First-principles data

NbVN2 in Pmm2 / DFT (PBEsol) / electronic DOS in a window of about ±0.4 eV centered on the Fermi energy 0.178 states/eV per atom
Na2HCl in R-3m, #166, -2.4% (0001) biaxial strain, out-of-plane dimension fixed / DFT (PBEsol) / softest optical mode frequency at q = 0 (negative if unstable) 141.7 cm⁻¹ / mean electronic dielectric constant ε_∞ 2.887
γ-CuI in F-43m, -1.5% biaxial strain in the (111) plane / DFT (r2SCAN) / electron effective mass m* 0.18 m₀ [experiment: unstrained CuI (F-43m): electron mass = 0.3 m_e (from emission band temperature shift, exciton-electron collision emission)]
ScCuTe2 in P3m1, #156, +2% strain applied along the [11-20] axis / DFT (PBE) / softest optical mode frequency at q = 0 (negative if unstable) 63.18 cm⁻¹
NaLaZr2O6 in Fm-3m, #225 / DFT (PBE) / energy difference ΔE with respect to the I-42m phase 105.9 meV/atom
NiCoSi2 in P4/mmm, #123 / optB88-vdW (remark: doubtful: it includes the strain energy of another functional's geometry) / ΔH_f -0.19 eV/atom
GaNbO4 (gallium niobate) in P2/m, #10 / PBE+D3(BJ) / ΔH_f -2.10 eV/atom
Mo5B2Si T2 phase, -2.4% isotropic strain within the (001) plane / DFT (PBEsol) / mean atomic volume 12.1 Å³/atom [experiment: unstrained Mo5B2Si (I4/mcm): volume = 12.46 Å³/atom (diffraction)]
WTaSi in Cmcm, #63 / DFT (LDA) / mean atomic volume 15.3 Å³/atom
In3Ga2Sb5 in R3m, -0.75% biaxial strain in the (0001) plane / DFT (LDA) (remark: doubtful) / electronic DOS in a window of about ±0.2 eV centered on the Fermi energy 0.023 states/eV per atom
InAl5P2As4 in Pmm2, #25, -2.4% isotropic strain within the (010) plane / DFT (r2SCAN) / electron effective mass m* 0.37 m₀
ordered Mg0.4Zn0.6O in R3m, #160 / SevenNet-l3i5 (machine-learned potential) / Hill-averaged shear modulus G_H 41.94 GPa / VRH Young's modulus 113.2 GPa / C11 200.9 GPa / C12 96.12 GPa / C13 79.38 GPa / C33 216.8 GPa
Pb2TiSnO6 in Pmm2, #25 / DFT (PBE) / reciprocal of the direction-averaged inverse hole effective mass 0.632 m₀
HfZrWC in P-6m2, #187 / DFT (PBEsol) / mean atomic volume 16.0 Å³/atom
beta-cesium chloride / DFT (PBEsol) / mean atomic volume 41.1 Å³/atom [experiment: volume = 43.24 Å³/atom (diffraction)]
NbWMo2Te8 in P-6m2 / DFT (LDA) / electronic DOS in a window of about ±0.4 eV centered on the Fermi energy 0.280 states/eV per atom